Simulation summary

PBEsol run on Ti₄AlSiC₂ (No. 187) (remark: without LO-TO splitting) finished: highest optical phonon frequency at Γ = 657 cm^-1
PBEsol run on CaZn₂Al₂ (No. 129) (remark: without LO-TO splitting) finished: highest optical phonon frequency at Γ = 321 cm^-1
PET-OMat-S (machine-learned potential) run on Ti3Ir2Pd (P4/mmm) (remark: without LO-TO splitting) finished: highest optical phonon frequency at Γ = 290 cm^-1
MACE-MPA-0 (machine-learned potential) run on K2IrBr6 (Fm-3m) (remark: without LO-TO splitting) finished: highest optical phonon frequency at Γ = 195 cm^-1 [measured: highest zone-centre phonon 233 cm⁻¹ (295 K, infrared spectroscopy)]
PBEsol run on In₅Sn₂ (No. 12) (remark: without LO-TO splitting) finished: highest optical phonon frequency at Γ = 103 cm^-1
PET-MAD-S 1.6 (machine-learned potential) run on SrRuPF (No. 129) (remark: without LO-TO splitting) finished: highest optical phonon frequency at Γ = 386 cm^-1
MACE-MPA-0 (machine-learned potential) run on Na₆OTe₂ (No. 164) (remark: without LO-TO splitting) finished: highest optical phonon frequency at Γ = 361 cm^-1
PBEsol run on SrAuBi₂ (No. 129) (remark: without LO-TO splitting) finished: highest optical phonon frequency at Γ = 131 cm^-1
PBEsol run on calcium silicon nitride (No. 122) (remark: without LO-TO splitting) finished: highest optical phonon frequency at Γ = 896 cm^-1
PBEsol run on TiTaIr₂ (No. 123) (remark: without LO-TO splitting) finished: highest optical phonon frequency at Γ = 290 cm^-1
PET-OMat-S (machine-learned potential) run on Ag₂CuSn (No. 59) (remark: without LO-TO splitting) finished: highest optical phonon frequency at Γ = 155 cm^-1
SevenNet-l3i5 (machine-learned potential) run on V₃Ru₄Ni (No. 139) (remark: without LO-TO splitting) finished: highest optical phonon frequency at Γ = 299 cm^-1